Compound  Space group  Case  Method  Remark  Average volume per atom [Å^3/atom]  experimental value
W$_2$Cr$_3$Mo  Amm2, No. 38  -  DFT-r2SCAN  -  14  -
BiVO$_4$  C2, No. 5  -  PET-OMAD-S (machine-learned potential)  -  15  BiVO4 (Pbcn): volume = 13.51 Å³/atom (diffraction)
MnNi  Pmmn, No. 59  -  DFT-PBEsol  -  10  MnNi (P4/mmm): volume = 11.89 Å³/atom (diffraction)
TiHfSSe$_3$  P3m1, No. 156  -  rVV10  -  23  -
CdZnSe$_2$  Pmn2$_1$, No. 31  -  DFT-r2SCAN  -  26  -
Cs$_2$SeI$_4$  I4/mmm, No. 139  (001) in-plane biaxial strain of +1.2%  CHGNet 0.3.0+D3(BJ) (machine-learned potential)  -  50  -
HfTiN$_2$  P$\bar{3}$m1, No. 164  -  SevenNet-0 (machine-learned potential)  -  11  -
NiAu$_2$CuSn$_2$  Immm, No. 71  +0.75% axial strain in the [001] direction  PET-OMat-S (machine-learned potential)  -  18  -
Ba$_3$RaF$_8$  Pm$\bar{3}$m, No. 221  -  DFT-r2SCAN  -  20  -
CuAlCOCl$_4$  P$\bar{1}$, No. 2  +1% axial strain in the [100] direction  DFT (LDA)  -  21  unstrained CuAlCOCl4 (P-1): volume = 24.41 Å³/atom (298 K, diffraction)
YHfIn$_2$  P4/mmm, No. 123  -  MS-B86bl  -  24  -
KNa2Ag3SbP  R3m  -  BEEF-vdW  -  26  -
Pt$_2$Ni$_2$GeSi  P4mm, No. 99  -  MACE-MPA-0 (machine-learned potential)  -  13  -
AlBNP  Pmm2  -2% biaxial strain in the (010) plane  r2SCAN+D4  -  11  -
In$_4$GaAs$_2$P$_3$  R3m, No. 160  -  DFT-r2SCAN  -  26  -
SbAs$_3$O$_4$F$_4$  P1, No. 1  -  rVV10  -  17  -
Nb$_2$PdC  R$\bar{3}$m, No. 166  -  DFT-PBEsol  -  14  -
Na$_2$ZnSnSeS$_3$  Cm, No. 8  -  PET-OMat-S (machine-learned potential)  -  27  -
zinc-blende HgS  -  -1% axial strain in the [001] direction  SCAN  -  26  unstrained HgS (F-43m): volume = 25.05 Å³/atom (diffraction)
Ru$_4$Al$_3$Si  Pmmm, No. 47  -  HISS+SOC  -  13  -
Sn$_3$Si$_7$  R3m, No. 160  -  GFN1-xTB (tight binding)  -  25  -
InCu$_4$Sn  F$\bar{4}$3m, No. 216  -  DFT-r2SCAN  -  15  -
Ba$_2$ScSbO$_6$  Fm$\bar{3}$m, No. 225  -  GAM  -  14  -
SrLa$_2$S$_2$F$_4$  I4/mmm, No. 139  -  SevenNet-0+D3(BJ) (machine-learned potential)  -  18  -
Sn$_2$CuIn  P4/mmm, No. 123  -  DFT-PBEsol  -  22  -
B3 BeTe  -  -  DFT-PBEsol  -  22  -
epsilon-FeSi  -  -  DFT-PBEsol  -  11  -
Cs2Ga2As2O  C2/m  -  PBEsol+D3  -  26  -
LaFeCo2  C2/m  -  DFT-HSE06  doubtful  20  -
PtCd$_2$  Fm$\bar{3}$m, No. 225  -  PET-MAD-S 1.6 (machine-learned potential)  -  22  -
Li3TaSe2Te2  Cmm2  -  HISS  -  34  -
Cu$_4$SnSiS$_6$  Cm, No. 8  -  optB86b-vdW  -  19  -